{"formula": "face-centered cubic Pt", "case": "at a pressure of 16 GPa", "xc": "rev-vdW-DF2", "volume [Å³/atom]": 14.7, "measured": "Pt (Fm-3m) at ambient pressure: volume 15.09 Å³/atom (diffraction)"}
{"formula": "FeNbS4", "sg": "P-6m2", "xc": "PBE+D3(BJ)", "volume [Å³/atom]": 17.1}
{"formula": "delta1-MoN", "xc": "DFT-LDA", "volume [Å³/atom]": 9.8, "measured": "MoN (P63mc): volume 10.01 Å³/atom (diffraction)"}
{"formula": "trigonal PtSiCSn", "sg": "P3m1", "case": "at a pressure of 3 GPa", "xc": "DFT (PBE)", "volume [Å³/atom]": 16.3}